Simulation summary

Cu2CdSnS4 in I-42m, on the lattice of Cu2MnSnS4 | GGA-PBEsol (remark: doubtful: the gap is so narrow that the bands may be crossed or inverted) | calculated smallest valence-to-conduction band gap at the same k-point 0.096 eV; vs experiment: unstrained Cu2CdSnS4 (I-42m): band gap 1.45 eV
PdO2F2 in P-1, no. 2, +2.4% biaxial strain in the (100) plane | LDA | calculated smallest valence-to-conduction band gap at the same k-point 0.936 eV
C3H12AlN in R3m, no. 160, on the lattice of C3H12GaN | CAM-B3LYP | calculated smallest valence-to-conduction band gap at the same k-point 9.967 eV
AlZnPSe in R3m, no. 160 | DD-PBE0 | calculated smallest valence-to-conduction band gap at the same k-point 3.046 eV
HgSb2SeSCl2 in Cm, no. 8, +2% biaxial strain in the (100) plane, other dimensions held | HSE06 | calculated smallest valence-to-conduction band gap at the same k-point 2.005 eV
Al2Tl2Li4Se3S5 in P1, no. 1 | ωB97X | calculated smallest valence-to-conduction band gap at the same k-point 7.183 eV
Cu2SrO2 in I41/amd, no. 141 | GGA-PBEsol | calculated smallest valence-to-conduction band gap at the same k-point 1.701 eV; vs experiment: optical gap 3.3 eV (tetragonal, direct, approximate)
C16H8F4I2N2O2 in P-1, no. 2 | r2SCAN+D4 | calculated smallest valence-to-conduction band gap at the same k-point 1.970 eV
NaBeBi in P4/nmm | TASK | calculated smallest valence-to-conduction band gap at the same k-point 1.168 eV
Mg4S2SeTe in P4/mmm, no. 123 | HSE06 | calculated smallest valence-to-conduction band gap at the same k-point 2.512 eV | median energy of optical transitions 6.516 eV
RhKSe2 in R-3m, no. 166, +1% uniaxial strain along [0001] | HSE06 | calculated smallest valence-to-conduction band gap at the same k-point 2.000 eV | E(ε) − E(0) 0.393 meV/atom | stress along the uniaxial loading direction (positive for tension) 0.615 GPa
Al2K2Se3S in Pm, no. 6, on the lattice of Rb2Al2Se3S | TPSSh | calculated smallest valence-to-conduction band gap at the same k-point 3.853 eV | median energy of optical transitions 7.391 eV
S in Pnnm, no. 58 | HSE06+D3(BJ) | calculated smallest valence-to-conduction band gap at the same k-point 3.405 eV
C5H5Br2N in Pca21, no. 29, at 1.5 GPa | GW (G₀W₀@r2SCAN) | calculated smallest valence-to-conduction band gap at the same k-point 4.952 eV
SbGaO2Se in P4mm, no. 99 | HSE06 | calculated smallest valence-to-conduction band gap at the same k-point 2.651 eV | median energy of optical transitions 5.628 eV
Sn3Cl8 in P21/c, no. 14 | HSE06 | calculated smallest valence-to-conduction band gap at the same k-point 2.832 eV
FeLa2BaS5 in I4/mcm, no. 140, spins alternating (101) planes | revM06 | calculated smallest valence-to-conduction band gap at the same k-point 4.037 eV | maximum site-projected spin moment 3.535 Bohr magnetons
Zr6Ag7F31 in R-3, no. 148, +0.5% uniaxial strain along [11-20] | GW (G₀W₀@r2SCAN) | calculated smallest valence-to-conduction band gap at the same k-point 5.856 eV
Zn3MgC4N8 in R-3m, no. 166 | HSE06 | calculated smallest valence-to-conduction band gap at the same k-point 3.905 eV | Voigt–Reuss–Hill shear modulus 33.47 GPa | E_VRH 91.51 GPa | elastic stiffness coefficient c11 149.8 GPa | elastic stiffness coefficient c12 64.46 GPa | elastic stiffness coefficient c13 74.15 GPa
AlAgHBr3 in P1, no. 1 | GGA-PBEsol | calculated smallest valence-to-conduction band gap at the same k-point 3.841 eV
RbPbBi in P63mc, +1% biaxial strain in the (11-20) plane | GLLB-SC | calculated smallest valence-to-conduction band gap at the same k-point 0.637 eV
CdAu2SiS4 in I-42m, no. 121 | HSE06 | calculated smallest valence-to-conduction band gap at the same k-point 1.026 eV
TaKI6 in C2/m, no. 12 | rev-vdW-DF2 | calculated smallest valence-to-conduction band gap at the same k-point 1.027 eV
C2H8CdN2O4Te2 in P21/c, no. 14, at 8 GPa | rVV10 | calculated smallest valence-to-conduction band gap at the same k-point 1.764 eV